Simulation summary

Q: What does DFT (r2SCAN) give for FeCo3Ga2 (space group P4/mmm) (remark: doubtful)?
A: The lattice parameter a is 2.878 angstrom, the unit cell dimension c is 8.429 angstrom and the crystal density is 8.852 g/cm^3.

Task: estimate the DFT (r2SCAN) result for CCOC (Ca2CuO2Cl2) (space group I4/mmm).
Answer: lattice parameter a 3.838 angstrom, unit cell dimension c 15.30 angstrom, crystal density 3.632 g/cm^3, mean nearest-neighbor separation 2.320 angstrom and minimum interatomic distance 1.919 angstrom
In the lab, it shows a = 3.867, c = 15.041 Å (tetragonal K2NiF4-type, 300 K, diffraction).

Task: estimate the DFT (LDA) result for a Pb_{Al} center in Sr2PdZnAl6 (space group R-3) (1 in every 24 substituted).
Answer: average DOS within approximately ±0.4 eV of the Fermi level 0.330 states/eV per atom

Task: estimate the HISS result for a Se_{S} center (site 3 of 6) in HfTaSnS6 (space group P3m1) (1 in every 24 substituted).
Answer: average DOS within approximately ±0.4 eV of the Fermi level 0.180 states/eV per atom

Task: estimate the MVS result for the (0001) surface of AmCl3 (space group P63/m) (8.2 Å film).
Answer: electron affinity 5.23 eV

Q: What does hybrid DFT (HSE06) give for the (10-10) surface of Sc4PdNi3 (space group R-3m) (slab thickness = 5.2 Å)?
A: The average DOS within approximately ±0.2 eV of the Fermi level is 0.500 states/eV per atom.

Task: estimate the r2SCAN+SOC result for Pt substituting for Ge in NbGe2 (space group P3212) (1 in 18) (remark: doubtful: it includes the strain energy of another functional's geometry).
Answer: energy of substitution 0.18 eV

Q: What does hybrid DFT (HSE06) give for a neutral Ba vacancy in Ba2Ag4SnGe3 (space group P-4m2) (30-atom cell)?
A: The average DOS within approximately ±0.4 eV of the Fermi level is 0.442 states/eV per atom.

Q: What does optB88-vdW give for YPd (space group P21/m)?
A: The calculated VBM–CBM gap is 0.00 eV.

Task: estimate the HISS+SOC result for the (110) surface of TlCuZrSe3 (space group Cmcm) (slab thickness = 11.0 Å).
Answer: calculated E_g (direct) 1.866 eV

Task: estimate the vdW-DF2 result for a (110) film of LiCaCoH6 (about 9 Å thick, with Cl for the outermost H).
Answer: workfunction 4.13 eV

Q: What does DFT (PBEsol) give for Co8LiZn3Ge4 (space group I4/mmm)?
A: The volume is 11.3 Å³/atom.

Task: estimate the SevenNet-0 (machine-learned potential) result for ordered ScTiNi4Al1.5Ga0.5 (space group Cm).
Answer: isotropic aggregate V_S 2.545 km/s and Debye temperature (elastic) 354.6 K

Task: estimate the DFT (PBEsol) result for the (110) surface of VPd (space group Pnma) (slab thickness = 5.9 Å).
Answer: mean nearest-neighbor separation 2.521 angstrom, geometric slab thickness excluding atomic radii 4.296 angstrom and minimum interatomic distance 2.265 angstrom

Task: estimate the HISS result for a Br_{I} center in potassium iododichloride (KICl2) (space group R-3m) (1 in every 7 substituted).
Answer: calculated widest DOS gap near the Fermi level E_F 3.788 eV and calculated HOMO-LUMO gap 3.788 eV

Q: What does SevenNet-l3i5 (machine-learned potential) give for a Pb_{Si} center in 1T-silicon ditelluride (space group P-3m1) (1 in every 9 substituted) (remark: doubtful: it includes the strain energy of another functional's geometry)?
A: The energy of substitution is -0.01 eV.

Task: estimate the rev-vdW-DF2 result for a nanosheet of NbW4S10 (space group Cm) (1 monolayer).
Answer: workfunction 5.89 eV

Q: What does DFT (r2SCAN) give for Na substituting for Al in RuAl2 (space group Fddd) (1 in 32)?
A: The energy of substitution is 3.96 eV.

Task: estimate the r2SCAN+SOC result for Pt2ZnGe2 (space group P-3m1).
Answer: volume 16.7 Å³/atom

Q: What does hybrid DFT (HSE06) give for a Cu_{i} (q = 0) center in Cs2CaCd2S4 (space group C2/m) (36-atom supercell, referenced to the pure elements) (remark: doubtful: it includes the strain energy of another functional's geometry)?
A: The energy of formation is 2.21 eV.

Q: What does hybrid DFT (HSE06) give for the (110) surface of V4Mo4Cr (space group I4/mmm) (slab thickness = 6.4 Å)?
A: The workfunction is 4.75 eV.

Task: estimate the DFT (PBEsol) result for the (001) surface of Na2Li2HfO4 (space group C2/m) (slab thickness = 6.1 Å).
Answer: specific surface energy 0.47 J m⁻²

Task: estimate the MACE-MPA-0 (machine-learned potential) result for ZrPbO4 (space group I41/a).
Answer: C44 33.28 GPa, ν (Hill average) 0.368, polycrystalline longitudinal sound velocity 5.028 km/s, isotropic aggregate V_S 2.298 km/s and Debye temperature (elastic) 330.6 K

Q: What does AM05 give for a Pd_{Cu} center in CuGaTi2O6 (space group R3) (1 in every 4 substituted)?
A: The total magnetic moment per cell is 1 μB and the max. atomic spin moment m_s is 0.660 μB.